NaAgOsBr6 [P-31c]; r2SCAN+rVV10; mean atomic volume: 26.9 Å^3/atom
Cu2HgI3Br [Cm]; r2SCAN+rVV10; mean atomic volume: 30.7 Å^3/atom
cobalt chromium telluride (Co₂CrTe₆) [R3, #146]; r2SCAN; mean atomic volume: 23.3 Å^3/atom
intermetallic RhZn₆ [Fm-3m, #225]; r2SCAN; mean atomic volume: 14.9 Å^3/atom
yttrium iridium arsenide (Y₆IrAs₂) [P-62m, #189]; r2SCAN+rVV10; mean atomic volume: 24.8 Å^3/atom
O₄SiZn₂ [I-42m, #121]; r2SCAN; mean atomic volume: 12.3 Å^3/atom [lab value: O4SiZn2 (R-3): volume = 12.52 Å³/atom (diffraction)]
calcium rhodium palladium arsenide (CaRhPdAs₂) [I-4m2, #119]; r2SCAN; mean atomic volume: 18.5 Å^3/atom
intermetallic Pd₂CuGa₈ [C2/m, #12]; r2SCAN; mean atomic volume: 17.0 Å^3/atom
radium iron iodide (RaFe₂I₈) [P-1, #2]; r2SCAN+U+rVV10; mean atomic volume: 44.5 Å^3/atom
Ca2PtZn5 [Cmcm]; r2SCAN; mean atomic volume: 19.1 Å^3/atom
intermetallic TiMnRuAl [F-43m, #216]; r2SCAN; mean atomic volume: 14.0 Å^3/atom
francium platinum hydride (Fr₂PtH₄) [I4/mmm, #139]; r2SCAN+rVV10; mean atomic volume: 24.5 Å^3/atom
Y3CoC4 [P-1]; r2SCAN; mean atomic volume: 14.4 Å^3/atom
Hg3(BO3)2 [R-3c]; r2SCAN+rVV10; mean atomic volume: 13.2 Å^3/atom [lab value: volume = 13.55 Å³/atom (293 K, diffraction)]
indium aluminum nitride (InAl₂N₃) [Cmc2₁, #36]; r2SCAN; mean atomic volume: 11.9 Å^3/atom
AgAuCl₂I₂ [C2/c, #15]; r2SCAN+rVV10; mean atomic volume: 29.5 Å^3/atom
cesium iridium oxide (CsIrO₄) [I4₁/a, #88]; r2SCAN; mean atomic volume: 21.5 Å^3/atom
C₂₄H₃₈Br₂NiO₂P₂ [P-1, #2]; r2SCAN+rVV10; mean atomic volume: 9.1 Å^3/atom
LaPuBr6 [R-3]; r2SCAN+rVV10; mean atomic volume: 35.4 Å^3/atom
barium europium iridium oxide (Ba₂EuIrO₆) [C2/m, #12]; r2SCAN; mean atomic volume: 15.1 Å^3/atom
calcium aluminum oxide (CaAl₁₂O₁₉) [P6₃mc, #186]; r2SCAN; mean atomic volume: 9.2 Å^3/atom
bismuth chromium oxide (BiCrO₄) [P2₁/c, #14]; r2SCAN+U+rVV10; mean atomic volume: 13.5 Å^3/atom
intermetallic Sc₆Ga₂Sn [Immm, #71]; r2SCAN; mean atomic volume: 22.1 Å^3/atom
potassium protactinium uranium selenide (K₂PaUSe₄) [P2/m, #10]; r2SCAN+rVV10; mean atomic volume: 29.2 Å^3/atom